First-principles data

hexagonal PrPdSn [P-62m]
functional: PBE
volume: 23.8 Å^3/atom
experiment: PrPdSn (Pnma): volume = 23.26 Å³/atom (diffraction)

cubic RbMnF3
functional: r2SCAN+rVV10
volume: 14.9 Å^3/atom

orthorhombic La3BN4 [Pna21]
functional: r2SCAN
volume: 15.7 Å^3/atom

tetragonal LaBiO2Te [I4mm]
functional: r2SCAN+rVV10
volume: 21.0 Å^3/atom

orthorhombic DyMg7 [Pmmn]
functional: PBE
volume: 23.9 Å^3/atom

orthorhombic PdSeS [P212121]
functional: rev-vdW-DF2
volume: 20.5 Å^3/atom

monoclinic TiS3 [P21/m]
functional: vdW-DF-cx
volume: 18.0 Å^3/atom
experiment: volume = 18.12 Å³/atom (293 K, diffraction)

orthorhombic URhPtGaSi [Cmme]
functional: r2SCAN
volume: 17.9 Å^3/atom

tetragonal Ru3BeSi2 [I4/mmm]
functional: r2SCAN
volume: 11.8 Å^3/atom

cubic Co2TiIn [Fm-3m]
functional: r2SCAN
volume: 14.0 Å^3/atom

orthorhombic BaSrBe4P4 [Cmmm]
functional: r2SCAN
volume: 17.5 Å^3/atom

monoclinic SnP2O6 [C2]
functional: PBE
volume: 27.3 Å^3/atom

ZrTaIr6 [Fm-3m]
functional: r2SCAN
volume: 15.1 Å^3/atom

trigonal FeOF [P31m]
functional: HSE06
volume: 10.9 Å^3/atom

ScNi4Zn [F-43m]
functional: r2SCAN
volume: 12.5 Å^3/atom

monoclinic InAl4P5 [C2]
functional: r2SCANh
volume: 21.4 Å^3/atom

monoclinic BiSc3Te3 [P21/m]
functional: r2SCAN
volume: 29.9 Å^3/atom

monoclinic Li3Ni2CoO6 [C2/m]
functional: r2SCAN+U
volume: 8.4 Å^3/atom

tetragonal VCo2IrH [P42/mmc]
functional: r2SCAN
volume: 10.1 Å^3/atom

rhombohedral K3(B12H12)Cl [R-3m]
functional: r2SCAN
volume: 11.1 Å^3/atom

P2Te3 [Cm]
functional: r2SCAN+D4
volume: 30.4 Å^3/atom

orthorhombic HSi3O5F [Ama2]
functional: r2SCAN
volume: 20.9 Å^3/atom

cubic Ti3Nb4Sn [Im-3m]
functional: PBE
volume: 18.1 Å^3/atom

orthorhombic V3GaH2 [Ama2]
functional: r2SCAN
volume: 9.8 Å^3/atom

orthorhombic RbCoO2 [Ima2]
functional: r2SCAN+U
volume: 16.5 Å^3/atom

HfI2Br [Amm2]
functional: PBE0
volume: 44.5 Å^3/atom

hexagonal TaV2N2 [P63/mmc]
functional: r2SCAN
volume: 10.8 Å^3/atom

trigonal CaPt6B4 [P-3m1], spin polarisation off
functional: r2SCAN
volume: 15.5 Å^3/atom

SrTi2O5 [Pmmn]
functional: r2SCAN
volume: 13.7 Å^3/atom
experiment: SrTi2O5 (Cmm2): volume = 24.65 Å³/atom (diffraction)

BaVO3 [Pm-3m]
functional: r2SCAN+U
volume: 12.2 Å^3/atom

UOsB4 [Cmmm]
functional: r2SCAN
volume: 10.3 Å^3/atom

hexagonal Ta7Ir6B7 [P-6]
functional: PBE
volume: 12.5 Å^3/atom